First-principles data

Na2MnO3 in C2/m
functional: DFT-LDA
remark: not the ground state
maximum spin magnetic moment on a single atom: 2.705 Bohr magnetons

HfZrO4 in I-4m2
functional: HSE06 hybrid DFT
calculated energy gap: 5.67 eV

P4Te3 in R-3m
functional: optB88-vdW
remark: doubtful
DOS within ~0.2 eV of E_F: 0.115 states/eV per atom

Sc2Nb2AuCu in Cm, ε_biax = +1.5% in the (001) plane
functional: DFT (PBE)
remark: doubtful: the average over energy may be far from the value at the Fermi level itself, and can even change the other way
DOS within ~0.2 eV of E_F: 0.659 states/eV per atom

BaSrTi2O6 in P4/mmm
functional: HSEsol
calculated minimum direct band gap: 3.195 eV
measured: BaSrTi2O6 (alloy, Pm-3m): smallest direct gap 3.96 eV (film, optical transmittance)

Ga2O3 in P-3m1
functional: DFT (PBEsol)
calculated energy gap: 2.22 eV
measured: Ga2O3 (phase not stated): band gap 4.8 eV (native surface oxide on Ga)

hollandite-type RbRu4O8, (001) in-plane biaxial strain of +3.6%, no out-of-plane cell relaxation
functional: DFT (PBE)
DOS within ~0.4 eV of E_F: 0.700 states/eV per atom

rock salt MnO
functional: rigid-ion Morse (force field)
remark: not the ground state; without LO-TO splitting
maximum zone-center phonon frequency (no LO-TO splitting): 305 cm-1
measured: highest zone-centre phonon 293.6 cm⁻¹ (rhombohedrally distorted rock salt, type-II antiferromagnetic, single crystal, 4.3 K, inelastic neutron scattering)

chalcopyrite-type ZnSnP2, ε_[001] = -1.5%, uniaxial
functional: PBE+D3(BJ)
mean atomic volume: 22.7 Å³/atom

SnO2 in P3_121
functional: DFT (PBEsol)
mean atomic volume: 16.5 Å³/atom
measured: SnO2 (P42/mnm): volume 11.97 Å³/atom (diffraction)

wurtzite ZnS in P63mc, started as wurtzite
functional: optB88-vdW
enthalpy of formation: -0.95 eV per atom
measured: ZnS (zinc blende, F-43m): formation enthalpy -49.2 kcal/mol (298 K)

Al in Fm-3m, -3.6% biaxial strain in the (110) plane
functional: DFT-LDA
electronic density of states at the Fermi level N(E_F): 0.394 states/eV per atom
⟨v_F⟩: 14.73 10⁵ m/s